DFT results

GeNi2Si [P21/m, monoclinic]
functional: PET-OMat-S (machine-learned potential)
G_VRH: 55.43 GPa
E_VRH: 147.6 GPa

Al2CuNi [P4/mmm, tetragonal], neutral antisite Cu on the Ni sublattice (CuNi), 32-atom supercell, referenced to the pure elements
functional: AM05
remark: doubtful: it includes the strain energy of another functional's geometry
energy of formation: 1.03 eV

GeI2La2 [C2/m, monoclinic]
functional: PET-OMAD-S+D3(BJ) (machine-learned potential)
atomic volume: 33.7 A^3/atom
measured: GeI2La2 (P-3m1): volume 37.29 Å³/atom (diffraction)

Al2As3Ga2P [Amm2, orthorhombic]
functional: r²SCAN
remark: doubtful: it includes the strain energy of another functional's geometry
ΔE_mix vs. Amm2 Ga4PAs3 and Amm2 Al4PAs3: 3.975 meV per atom

molybdenum mononitride, (11-20) thin film, around 7 angstroms thick, outermost molybdenum swapped out for niobium
functional: PBE
average nearest-neighbor distance ⟨dNN⟩: 2.127 Å
distance between the outermost atomic planes: 5.650 Å
nearest-neighbour distance from a substitution site to the rest of the slab: 2.074 Å

chromium silicon telluride [R-3, rhombohedral]
functional: r²SCAN+rVV10
largest on-site spin moment: 3.137 μB
measured: ordered moment 2.86 μB (layered rhombohedral, single crystal, for Cr, 2 K, dc magnetization)

BiSbTe3 [R3m, rhombohedral], neutral vacant Te site (VTe) (next to 3 Bi and 3 Sb), 35-atom supercell, referenced to the pure elements
functional: PBE+D3(BJ)
remark: doubtful
energy of formation: 1.85 eV

cubic KBH4 [F-43m], (110) surface, 11.9 Å film
functional: RPBE+D3
surface energy: 0.28 J m-2